Sc2AlInN4 (space group P2/m) | PET-MAD-S 1.6 (machine-learned potential) | average volume per atom 10.9 Å³/atom
W3Mo5 (space group C2), +1.2% equibiaxial strain in (001) | EAM (force field) | average volume per atom 16.0 Å³/atom
MgLa2Ge2 (space group P4/mbm), -1% strain applied along the [110] axis | PET-OMat-S (machine-learned potential) | average volume per atom 26.0 Å³/atom
SiGe (space group Pmma), -2.4% equibiaxial strain in (100) | MACE-MPA-0 (machine-learned potential) | average volume per atom 21.0 Å³/atom
Cu2PbO2 (space group C2/c) | PBEsol | average volume per atom 14.6 Å³/atom; vs experiment: volume 15.08 Å³/atom (diffraction)
Ta5WC6 (space group Cmmm), -1.5% strain applied along the [001] axis | PET-OMAD-S (machine-learned potential) | average volume per atom 10.7 Å³/atom
KMgSb (space group P4/nmm), -4.5% biaxial strain in the (001) plane | LDA | average volume per atom 28.2 Å³/atom; vs experiment: unstrained KMgSb (P4/nmm): volume 31.65 Å³/atom (diffraction)
wurtzite AlN (space group P63mc) | r2SCAN+D3(BJ) | average volume per atom 10.3 Å³/atom; vs experiment: volume 10.43 Å³/atom (diffraction)